DFT results

| Crystal | Symmetry | Theory | Volume [Å³ per atom] | expt. |
|---|---|---|---|---|
| zincblende cadmium(II) selenide | F-43m | vdW-DF2 | 32.2 | CdSe (P63mc): volume 28.05 Å³/atom (diffraction) |